{"compound": "YAgOS", "space_group": "R-3m", "method": "PBEsol", "θ_D from the mean sound velocity [K]": 356.1}
{"compound": "TiFeIrIn", "space_group": "F-43m", "method": "SCAN", "volume per atom [Å3/atom]": 14.5}
{"compound": "hcp Ag", "method": "LDA", "volume per atom [Å3/atom]": 16.2, "measured": "volume 17.81 Å³/atom (diffraction)"}
{"compound": "Pt3In", "space_group": "P63/mmc", "method": "BEEF-vdW", "volume per atom [Å3/atom]": 17.0, "measured": "Pt3In (Pm-3m): volume 15.86 Å³/atom (diffraction)"}